Computed values

Compound & Space group & System & Theory & Remark & Result & expt. \\
\hline
GaAl4As5 & R3m, no. 160 & - & GAM & - & calculated lowest direct bandgap 1.117 eV & - \\
ZrO2 & C2/m, no. 12 & in the TiO2 lattice & HSE06 & - & calculated lowest direct bandgap 5.604 eV & unstrained ZrO2 (monoclinic, P21/c): smallest direct gap 5.3 eV (electron energy loss spectroscopy) \\
Y2TeH4 & R-3m, no. 166 & in the La2TeH4 lattice & r2SCAN & - & calculated lowest direct bandgap 1.854 eV & - \\
Ba4P2ClBr & P2/m, no. 10 & - & DSH & - & calculated lowest direct bandgap 2.512 eV & - \\
RbAgS & P-6m2, no. 187 & - & MS2 & - & calculated lowest direct bandgap 0.594 eV & - \\
KAuCl2 & R-3m, no. 166 & - & HSE06 & - & calculated lowest direct bandgap 5.263 eV & - \\
SrZrF6 & Cmme, no. 67 & - & HSE06 & - & calculated lowest direct bandgap 8.735 eV & - \\
delafossite CuGaO2 & R-3m & +1% biaxial strain in the (10-10) plane & evGW0@PBEsol & - & calculated lowest direct bandgap 3.404 eV & CuGaO2 (Pna21): optical gap 1.47 eV (at an unstated temperature, by diffuse reflectance, on a powder) \\
ScAgSe2 & R3m, no. 160 & -1.5% [0001] uniaxial strain & PBEsol & - & calculated lowest direct bandgap 1.512 eV & - \\
ScVO4 & P2/c & at 3 GPa & HSE06 & - & calculated lowest direct bandgap 3.576 eV & ScVO4 (I41/amd) at ambient pressure: optical gap 3.49 eV (77 K, lowest band of the luminescence excitation spectrum) \\
SrCuAgPbSSe3 & P1, no. 1 & - & LDA & doubtful: the gap is so narrow that the bands may be crossed or inverted & calculated lowest direct bandgap 0.295 eV & - \\
Ga3AlNAs3 & Pmm2, no. 25 & in the Ga3AlNP3 lattice & r2SCAN+SOC & - & calculated lowest direct bandgap 0.583 eV & - \\
FrRbK2OBr2 & I4mm, no. 107 & - & DSH & - & calculated lowest direct bandgap 4.223 eV & - \\
In2GaP3 & I-4m2, no. 119 & (001) biaxial strain, ε_∥ = -2.25%, ε_⊥ = 0 & PBEsol & - & calculated lowest direct bandgap 0.983 eV & - \\
Sn3S2I2 & C2/m, no. 12 & - & HSE06 & - & calculated lowest direct bandgap 1.090 eV & - \\
Al2ZrO5 & Cmcm, no. 63 & (001) biaxial strain, ε_∥ = +1%, ε_⊥ = 0 & r2SCAN & - & calculated lowest direct bandgap 5.448 eV & - \\
SrCO3 & R3m, no. 160 & - & HSE06 & - & calculated lowest direct bandgap 6.473 eV & - \\
CeSnO4 & P4/mmm, no. 123 & - & HSE06 & - & calculated lowest direct bandgap 2.527 eV & - \\
Cs3NaMoWO8 & P3m1, no. 156 & (0001) biaxial strain, ε = -1% & PBEsol & - & calculated lowest direct bandgap 4.685 eV & - \\
MgZnO2 & Pmmn & - & B1WC & - & calculated lowest direct bandgap 4.482 eV & MgZnO2 (alloy, P63mc): band gap 4.5 eV (film) \\
Ruddlesden-Popper K3Zn2F7 & - & (100) biaxial strain, ε = +2.4% & HSE06 & - & calculated lowest direct bandgap 7.759 eV & - \\
WRe2S2Se4 & Cm, no. 8 & - & MS0 & doubtful: the gap is so narrow that the bands may be crossed or inverted & calculated lowest direct bandgap 0.463 eV & - \\
MgCdSSe & P3m1, no. 156 & - & PBEsol & - & calculated lowest direct bandgap 1.625 eV & - \\
Ga5Al3P5As3 & P3m1, no. 156 & - & DD-PBE0 & - & calculated lowest direct bandgap 1.733 eV & - \\
In2Ga4PSb5 & P3m1, no. 156 & in the In2Ga4PAs5 lattice & HSE06 & - & calculated lowest direct bandgap 0.346 eV & - \\
Ba2ZrGeO6 & Fm-3m, no. 225 & - & HSE06 & - & calculated lowest direct bandgap 5.745 eV & - \\
Ca2MgN6C6O6 & R-3, no. 148 & - & RS-DDH & - & calculated lowest direct bandgap 6.978 eV & - \\
Cs2TlCl3 & Immm, no. 71 & - & PBEsol & - & calculated lowest direct bandgap 4.015 eV & - \\
wurtzite-derived Mg2PN3 & - & (100) biaxial strain, ε = +1% & HSE06 & - & calculated lowest direct bandgap 5.797 eV & - \\
Bi2InSbTe6 & Cm, no. 8 & - & HSE06+D3(BJ) & - & calculated lowest direct bandgap 0.933 eV; direction-averaged hole mass m_h (harmonic mean) 0.362 mₑ & - \\
BaCaBiF & P4/nmm, no. 129 & - & HSE06 & - & calculated lowest direct bandgap 1.690 eV & - \\
HfOSe & P4/nmm, no. 129 & in the HfOS lattice & ωB97X & - & calculated lowest direct bandgap 5.756 eV & - \\